Computed values

ZnHg$_4$SeTe$_4$ (P1, #1) by r²SCAN -> atomic volume 32.7 Å3/atom
Y4Cd4Al3Ga (Imm2) by PET-OMat-S (machine-learned potential) -> Γ-point frequency of the computational cell's topmost phonon branch 275.8 1/cm
rock-salt SrS (Fm-3m) by rev-vdW-DF2 -> atomic volume 27.4 Å3/atom [experimental value: volume = 27.27 Å³/atom (diffraction)]
SrCa2Au (P4mm), neutral Au-on-Ca antisite (next to 4 Au, 8 Ca and 1 Sr), 32-atom cell by r²SCAN -> density of states N(E) averaged over approximately E$_F$ ± 0.4 eV 0.814 states/eV per atom
Cs3Rb2I5, (100) film, about 8 Å thick ({211} on the underlying cubic axes), with Tl for the outermost Cs by r²SCAN -> E$_{vac}$ − E$_{CBM}$ 3.16 eV
YPdGe$_2$ (Cmcm, #63) by mBEEF (remark: doubtful: it includes the strain energy of another functional's geometry) -> ΔH$_f$ -0.85 eV/atom
(11-20) PbAl$_2$ZrO$_6$ surface (P-3m1, #164), 5.2 Å film by WC -> E$_{vac}$ − E$_{CBM}$ 3.12 eV
(11-20) Y$_4$Ag$_2$InGa surface (R-3m, #166), 10.2 Å film by LDA -> work function φ 3.85 eV
Sr$_2$Pt$_3$Sn (R-3m, #166), point defect V$_{Sr}^{×}$, 24-atom cell by MS0 -> density of states N(E) averaged over approximately E$_F$ ± 0.4 eV 0.440 states/eV per atom
Ta$_2$Ni$_3$Ge (P6$_3$/mmc, #194) by PBEsol -> ΔH$_f$ -0.38 eV/atom
DyTi$_2$In$_3$Ga (Fmm2, #42) by PBEsol -> ΔH$_f$ -0.37 eV/atom
Ca2PdAu (Fm-3m) by BEEF-vdW -> density of states N(E) averaged over approximately E$_F$ ± 0.2 eV 0.469 states/eV per atom, average v$_F$ 6.756 10⁵ m/s